Simulation summary

formula & symmetry & system & method & V/N [Å³ per atom] & lab value \\
\hline
ScNi₄In & F4̄3m & - & r2SCAN & 13.3 & - \\
Cu2BeSnSe4 & I-4 & - & HSE06 & 21.7 & - \\
Cu₂B₂Se₃S & C2 & - & r2SCAN & 16.1 & - \\
Cu2ZnGeTe3Se & Cm & - & r²SCAN+rVV10 & 25.4 & - \\
ZrWO4 & I41/amd & - & r2SCAN & 10.5 & - \\
Sc₂InN & P6₃/mmc & - & rev-vdW-DF2 & 17.0 & - \\
HAsO3 & P21/c & - & HSE06 & 15.1 & - \\
Pm₅Ag₃ & I4/mcm & - & r2SCAN & 27.8 & - \\
quartz-type boron arsenate & P3₁21 & - & r2SCAN & 10.3 & volume 10.25 Å³/atom (diffraction) \\
LaHg₂ & P6/mmm & - & rev-vdW-DF2 & 26.0 & volume 25.83 Å³/atom (diffraction) \\
TlLaSe₂ & R3̄m & - & r2SCAN & 32.4 & - \\
AgZn3V4O12 & R-3 & - & r²SCAN+U & 9.9 & - \\
ordered MgTe₀.₂₅Se₀.₇₅ & R3m & - & r²SCAN+rVV10 & 27.8 & - \\
SrCu9Zn2 & I41/amd & - & PBEsol & 13.8 & - \\
LaPtGeSi & Cmcm & - & r2SCAN & 20.4 & - \\
Sr3Pd3Cd & Cmcm & - & r2SCAN & 26.1 & - \\
HgZn₂SeS₂ & Cmc2₁ & - & r²SCAN+rVV10 & 22.2 & - \\
Bi12RuO20 & I23 & - & r2SCAN & 16.2 & - \\
K₃SbSe₃ & P2₁3 & - & r²SCAN+rVV10 & 32.7 & volume 33.51 Å³/atom (diffraction) \\
Ag₂CdGeSe₃S & Cm & - & r²SCAN+rVV10 & 25.0 & - \\
Cu2BeSiTe4 & I-42m & - & r²SCAN+rVV10 & 24.8 & - \\
Ac₄GaSi₃ & Pmm2 & - & r2SCAN & 29.3 & - \\
Zr₆RuO & P1̄ & non-spin-polarized & r2SCAN & 19.2 & - \\
cobalt dititanate & Cmcm & - & r²SCAN+U & 11.5 & - \\
YMgZn₂ & Fm3̄m & - & r2SCAN & 19.5 & - \\
In₂TeS₄ & C2/m & - & r2SCAN & 26.3 & - \\
Ba₄Sc₃O₁₀ & I4/mmm & - & r2SCAN & 15.4 & - \\
CdInSbTe & Pmn2₁ & - & r²SCAN+rVV10 & 34.7 & - \\
Ir5Pt & P4/mmm & - & r2SCAN & 14.4 & - \\
Sc₄P₃S & I4/mmm & - & r2SCAN & 18.5 & - \\
Y₄HfN₅ & I4/m & - & r2SCAN & 13.9 & - \\
Zr3SbN & Cmcm & - & r2SCAN & 18.2 & - \\